Computed values

## AgLaSn in P6_3mc
DFT (r2SCAN) results
V/N: 26.8 Å^3/atom

## CaMgO8Sc4 in R3m
DFT (r2SCAN) results
V/N: 12.6 Å^3/atom

## CuHfMnS4 in Imma
DFT (r2SCAN) results
V/N: 19.1 Å^3/atom

## Cd4Pt in Im-3m
DFT (r2SCAN) results
V/N: 24.1 Å^3/atom

## Ag3CuO6Rh2 in C2/m
DFT (r2SCAN) results
V/N: 12.4 Å^3/atom

## Li2SnVBr6 in R3
r2SCAN+U+rVV10 results
V/N: 25.9 Å^3/atom

## selenious anhydride in P4_12_12
DFT (r2SCAN) results
V/N: 14.7 Å^3/atom
measured: SeO2 (P42/mbc): volume = 14.65 Å³/atom (173 K, diffraction)

## C2SSbSc4 in P-6m2
DFT (r2SCAN) results
V/N: 16.7 Å^3/atom

## Au3Ga4NiY2 in P-4m2
DFT (r2SCAN) results
V/N: 18.7 Å^3/atom

## Ir6Zn5Si in Immm
DFT (r2SCAN) results
V/N: 13.4 Å^3/atom

## Bi2O8PbRu in P2/m
DFT (r2SCAN) results
V/N: 14.4 Å^3/atom

## Mo13P9U in P-6m2
DFT (r2SCAN) results
V/N: 14.6 Å^3/atom
measured: volume = 14.57 Å³/atom (diffraction)

## BrCl2Na7O2 in I4/mmm
DFT (r2SCAN) results
V/N: 19.3 Å^3/atom

## KPu2S3 in P63/mmc
r2SCAN+rVV10 results
V/N: 25.2 Å^3/atom

## CrFe5O24P6 in R3
r2SCAN+U results
V/N: 11.8 Å^3/atom

## CeZn5 in P6/mmm
DFT (r2SCAN) results
V/N: 17.4 Å^3/atom
measured: volume = 18.21 Å³/atom (diffraction)

## AsBr6Rb3 in P2_1/c
r2SCAN+rVV10 results
V/N: 36.1 Å^3/atom

## Cs2O15V4Zn4 in C2/c
DFT (r2SCAN) results
V/N: 17.3 Å^3/atom
measured: volume = 17.19 Å³/atom (273 K, diffraction)

## AsPSn2 in Amm2
DFT (r2SCAN) results
V/N: 23.7 Å^3/atom

## La3YIn12 in P4/mmm
DFT (r2SCAN) results
V/N: 26.5 Å^3/atom

## AlIr4Ta3 in P4/mmm
DFT (r2SCAN) results
V/N: 15.2 Å^3/atom

## Bi12PtCl12 in P1
r2SCAN+rVV10 results
V/N: 30.1 Å^3/atom

## Cl7Ga3Hf in Cm
r2SCAN+rVV10 results
V/N: 26.7 Å^3/atom

## CsBeI3 in C2/m
r2SCAN+rVV10 results
V/N: 39.5 Å^3/atom